Computed values

- NbAs (space group I41md), +3% uniaxial strain along [100]: GGA-PBEsol lattice constant c 11.49 Å, density 8.055 g/cm³, mean distance to the nearest neighbour 2.609 Å, shortest distance from Nb to its first shell of neighbours 2.598 Å, longest distance from Nb to its first shell of neighbours 2.624 Å, mean transverse strain -1.029 % [measured: unstrained NbAs (NbAs type, I41md): a = 3.452, c = 11.68 Å; unstrained NbAs (tetragonal, I41md): density 7.93 g/cm³]
- Sr3CuFe2O6 (space group P4/mmm), +0.75% uniaxial strain along [100]: GGA-PBE lattice constant c 10.61 Å, density 5.350 g/cm³, mean distance to the nearest neighbour 2.130 Å, shortest distance from Cu to its first shell of neighbours 1.966 Å, longest distance from Cu to its first shell of neighbours 1.987 Å, mean transverse strain -0.217 %
- Sr2TiMoO6 (space group I4/m, no. 87), ε_[100] = -3%, uniaxial: GGA-PBE lattice constant c 8.007 Å, density 5.576 g/cm³, mean distance to the nearest neighbour 2.123 Å, shortest distance from Sr to its first shell of neighbours 2.710 Å, longest distance from Sr to its first shell of neighbours 2.905 Å, mean transverse strain 0.842 %
- BAs (space group P63/mmc): rev-vdW-DF2 (remark: doubtful) lattice constant c 7.398 Å
- Sr2TiVO6 (space group P4/mmm, no. 123), biaxially strained by +1.6% in the (100) plane: GGA-PBE lattice constant c 3.961 Å, density 5.040 g/cm³, mean distance to the nearest neighbour 2.112 Å, shortest distance from Sr to its first shell of neighbours 2.739 Å, longest distance from Sr to its first shell of neighbours 2.810 Å, strain normal to the (100) plane -0.970 %
- ordered GaTe0.5Se0.5 (space group P3m1, no. 156), ε_[11-20] = -1.6%, uniaxial: PBE+D3(BJ) lattice constant c 32.53 Å, density 5.330 g/cm³, mean distance to the nearest neighbour 2.511 Å, shortest distance from Ga to its first shell of neighbours 2.437 Å, longest distance from Ga to its first shell of neighbours 2.641 Å, mean transverse strain 0.362 %
- Tl3AsS3 (space group R3m, no. 160), biaxially strained by -2% in the (11-20) plane: GGA-PBEsol lattice constant c 6.835 Å, density 7.322 g/cm³, mean distance to the nearest neighbour 2.571 Å, shortest distance from As to its first shell of neighbours 2.264 Å, longest distance from As to its first shell of neighbours 2.270 Å, strain normal to the (11-20) plane 3.087 % [measured: unstrained Tl3AsS3 (R3m): a = 9.57, c = 6.991 Å (diffraction); unstrained Tl3AsS3 (ellisite, R3m): density 7.1 g/cm³ (synthetic)]
- ordered In0.5Al1.5O3 (space group R3, no. 146), biaxially strained by +0.75% in the (10-10) plane: GGA-PBEsol lattice constant c 13.44 Å, density 5.032 g/cm³, mean distance to the nearest neighbour 1.907 Å, shortest distance from In to its first shell of neighbours 2.068 Å, longest distance from In to its first shell of neighbours 2.292 Å, strain normal to the (10-10) plane -0.511 %
- NbNiAl2 (space group I-4m2, no. 119), ε_[100] = -1%, uniaxial: GGA-PBE lattice constant c 8.217 Å, density 5.758 g/cm³, mean distance to the nearest neighbour 2.686 Å, shortest distance from Ni to its first shell of neighbours 2.686 Å, longest distance from Ni to its first shell of neighbours 2.823 Å, mean transverse strain 0.465 %
- RuRhAl (space group I4mm, no. 107): GGA-PBE (remark: doubtful) lattice constant c 9.936 Å
- In3GaAs2Sb2 (space group R3m, no. 160), ε_[11-20] = +1%, uniaxial: GGA-PBE lattice constant c 43.69 Å, density 5.309 g/cm³, mean distance to the nearest neighbour 2.690 Å, shortest distance from Ga to its first shell of neighbours 2.687 Å, longest distance from Ga to its first shell of neighbours 2.728 Å, mean transverse strain -0.273 %
- SiO2 (space group I4/mmm, no. 139), ε_[100] = -3%, uniaxial: r²SCAN lattice constant c 5.238 Å, density 1.936 g/cm³, mean distance to the nearest neighbour 1.603 Å, shortest distance from Si to its first shell of neighbours 1.601 Å, longest distance from Si to its first shell of neighbours 1.613 Å, mean transverse strain 0.796 % [measured: unstrained SiO2 (phase not stated): density 2.65 g/cm³ (crystalline)]
- TaNb2N3 (space group P-6m2), -2% uniaxial strain along [11-20]: GGA-PBEsol lattice constant c 8.609 Å, density 10.75 g/cm³, mean distance to the nearest neighbour 2.201 Å, shortest distance from Ta to its first shell of neighbours 2.200 Å, longest distance from Ta to its first shell of neighbours 2.219 Å, mean transverse strain 0.436 %
- GaAl4P2Sb3 (space group R3m, no. 160), biaxially strained by -0.75% in the (10-10) plane: GGA-PBEsol lattice constant c 50.63 Å, density 3.992 g/cm³, mean distance to the nearest neighbour 2.487 Å, shortest distance from P to its first shell of neighbours 2.364 Å, longest distance from P to its first shell of neighbours 2.490 Å, strain normal to the (10-10) plane 0.521 %
- SrCaMn2Bi4 (space group P4mm), -2.4% uniaxial strain along [100]: GGA-PBE (remark: not the ground state) lattice constant c 11.06 Å, density 7.761 g/cm³, mean distance to the nearest neighbour 3.077 Å, shortest distance from Mn to its first shell of neighbours 2.825 Å, longest distance from Mn to its first shell of neighbours 2.850 Å, mean transverse strain 0.875 %
- Nb3VSe4Te4 (space group P3m1, no. 156), biaxially strained by +1% in the (10-10) plane: PBE+D3(BJ) lattice constant c 25.52 Å, density 7.082 g/cm³, mean distance to the nearest neighbour 2.658 Å, shortest distance from Nb to its first shell of neighbours 2.597 Å, longest distance from Nb to its first shell of neighbours 2.778 Å, strain normal to the (10-10) plane -0.590 %
- KBe2BO3F2 (space group R32, no. 155), ε_[11-20] = +1.6%, uniaxial: GGA-PBEsol lattice constant c 18.67 Å, density 2.385 g/cm³, mean distance to the nearest neighbour 1.597 Å, shortest distance from B to its first shell of neighbours 1.377 Å, longest distance from B to its first shell of neighbours 1.380 Å, mean transverse strain -0.546 % [measured: unstrained KBe2BO3F2 (R32): a = 4.427, c = 18.744 Å, density 2.4 g/cm³ (single crystal)]
- α-SnO (space group P4/nmm), +1.6% biaxial strain in the (100) plane: PBE+D3(BJ) lattice constant c 4.824 Å, density 6.300 g/cm³, mean distance to the nearest neighbour 2.234 Å, shortest distance from O to its first shell of neighbours 2.234 Å, longest distance from O to its first shell of neighbours 2.256 Å, strain normal to the (100) plane -1.643 % [measured: unstrained SnO (litharge type (B10), P4/nmm): c = 4.816 Å; unstrained SnO (tetragonal, P4/nmm): density 6.446 g/cm³ (273 K)]
- ordered MnS0.5Se0.5 (space group P3m1, no. 156), biaxially strained by -0.8% in the (10-10) plane: GGA-PBEsol (remark: not the ground state) lattice constant c 6.485 Å, density 4.029 g/cm³, mean distance to the nearest neighbour 2.421 Å, shortest distance from Mn to its first shell of neighbours 2.386 Å, longest distance from Mn to its first shell of neighbours 2.536 Å, strain normal to the (10-10) plane 0.962 %
- ordered SrBr1.5I0.5 (space group P-6m2, no. 187), biaxially strained by +1.5% in the (10-10) plane: LDA lattice constant c 12.09 Å, density 3.254 g/cm³, mean distance to the nearest neighbour 2.963 Å, shortest distance from Br to its first shell of neighbours 2.905 Å, longest distance from Br to its first shell of neighbours 2.971 Å, strain normal to the (10-10) plane -1.483 %
- Pb2HfTiO6 (space group P4mm, no. 99), biaxially strained by +1.5% in the (100) plane: GGA-PBE (remark: doubtful) lattice constant c 4.362 Å
- Ti (space group P6/mmm, no. 191), biaxially strained by +1% in the (10-10) plane: GGA-PBE lattice constant c 2.860 Å, density 4.575 g/cm³, mean distance to the nearest neighbour 2.702 Å, shortest distance from Ti to its first shell of neighbours 2.624 Å, longest distance from Ti to its first shell of neighbours 3.019 Å, strain normal to the (10-10) plane -0.660 % [measured: unstrained Ti (hex, P63/mmc): density 4.51 g/cm³; unstrained Ti (ω, hexagonal, P6/mmm): a = 4.625, c = 2.813 Å (298 K)]
- Nb4TiN5 (space group I4/mmm, no. 139), biaxially strained by +0.5% in the (100) plane: r²SCAN lattice constant c 22.27 Å, density 7.690 g/cm³, mean distance to the nearest neighbour 2.152 Å, shortest distance from N to its first shell of neighbours 2.055 Å, longest distance from N to its first shell of neighbours 2.295 Å, strain normal to the (100) plane -0.409 %
- ordered W0.5Mo0.5S2 (space group P-6m2, no. 187), ε_[11-20] = +2.4%, uniaxial: PBE+D3(BJ) lattice constant c 12.06 Å, density 6.415 g/cm³, mean distance to the nearest neighbour 2.396 Å, shortest distance from S to its first shell of neighbours 2.393 Å, longest distance from S to its first shell of neighbours 2.419 Å, mean transverse strain -0.430 %
- Bi8Te9 (space group R-3m), +1.5% uniaxial strain along [11-20]: PBE+D3(BJ) lattice constant c 101.5 Å, density 8.129 g/cm³, mean distance to the nearest neighbour 3.099 Å, shortest distance from Bi to its first shell of neighbours 3.053 Å, longest distance from Bi to its first shell of neighbours 3.257 Å, mean transverse strain -0.509 % [measured: unstrained Bi8Te9 (R-3m): a = 4.41, c = 103 Å]
- ScGe2SbTe5 (space group P3m1), -0.5% biaxial strain in the (10-10) plane: rev-vdW-DF2 lattice constant c 16.96 Å, density 6.054 g/cm³, mean distance to the nearest neighbour 2.924 Å, shortest distance from Sb to its first shell of neighbours 2.969 Å, longest distance from Sb to its first shell of neighbours 3.255 Å, strain normal to the (10-10) plane 0.348 %
- HfTi2N3 (space group I4/mmm, no. 139), biaxially strained by +2.4% in the (100) plane: GGA-PBEsol lattice constant c 13.29 Å, density 8.369 g/cm³, mean distance to the nearest neighbour 2.118 Å, shortest distance from Ti to its first shell of neighbours 2.090 Å, longest distance from Ti to its first shell of neighbours 2.335 Å, strain normal to the (100) plane -1.442 %
- Ag2TaNbO6 (space group R3, no. 146), biaxially strained by -2% in the (11-20) plane: GGA-PBE lattice constant c 13.70 Å, density 7.915 g/cm³, mean distance to the nearest neighbour 2.025 Å, shortest distance from O to its first shell of neighbours 1.909 Å, longest distance from O to its first shell of neighbours 2.146 Å, strain normal to the (11-20) plane 2.170 %
- Sr6PbSnO2 (space group P4/mmm), -2% uniaxial strain along [100]: LDA lattice constant c 10.13 Å, density 5.783 g/cm³, mean distance to the nearest neighbour 2.709 Å, shortest distance from O to its first shell of neighbours 2.472 Å, longest distance from O to its first shell of neighbours 2.536 Å, mean transverse strain 0.419 %
- Hg6SeS2Te3 (space group P31m, no. 157), biaxially strained by -0.75% in the (10-10) plane: GGA-PBEsol lattice constant c 7.183 Å, density 7.917 g/cm³, mean distance to the nearest neighbour 2.625 Å, shortest distance from Te to its first shell of neighbours 2.760 Å, longest distance from Te to its first shell of neighbours 2.811 Å, strain normal to the (10-10) plane 0.925 %
- Ge2Si3 (space group R-3m), +1.5% biaxial strain in the (11-20) plane: GGA-PBE lattice constant c 49.01 Å, density 3.436 g/cm³, mean distance to the nearest neighbour 2.421 Å, shortest distance from Si to its first shell of neighbours 2.397 Å, longest distance from Si to its first shell of neighbours 2.453 Å, strain normal to the (11-20) plane -0.610 %
- CsPbBrCl2 perovskite (space group P4/mmm, no. 123), biaxially strained by -1% in the (100) plane: r²SCAN lattice constant c 5.899 Å, density 4.337 g/cm³, mean distance to the nearest neighbour 3.078 Å, shortest distance from Cl to its first shell of neighbours 2.804 Å, longest distance from Cl to its first shell of neighbours 2.841 Å, strain normal to the (100) plane 0.300 %